DFT results

Compound, Space group, observed, Functional, Remark, Result
BiSb2S5, C2/m, -, r2SCAN+rVV10, -, formation energy -0.28 eV per atom
Co3Se4, C2/m, volume = 16.40 Å³/atom (diffraction), r2SCAN meta-GGA, -, volume 16.9 Å³ per atom
Ta4Cr5B8, "I4/m, tetragonal", -, r2SCAN meta-GGA, -, theoretical band gap 0.00 eV
Tl2Ba2GeSe5, "Immm, orthorhombic", -, r2SCAN meta-GGA, -, theoretical band gap 0.00 eV
V2Ru3Sb, "P-3m1, trigonal", -, DFT (PBEsol), the magnetic order is undecided, net magnetic moment 0.17 μB per atom
FePdAs2Se2, "P2_1, monoclinic", -, r2SCAN meta-GGA, -, formation energy -0.31 eV per atom
Co4Si3, "Pnma, orthorhombic", -, r2SCAN meta-GGA, -, theoretical band gap 0.00 eV
Fe18O25(OH)4, "C2, monoclinic", -, r2SCAN+U+rVV10, -, density 4.77 g/cm³; energy above competing phases 42 meV/atom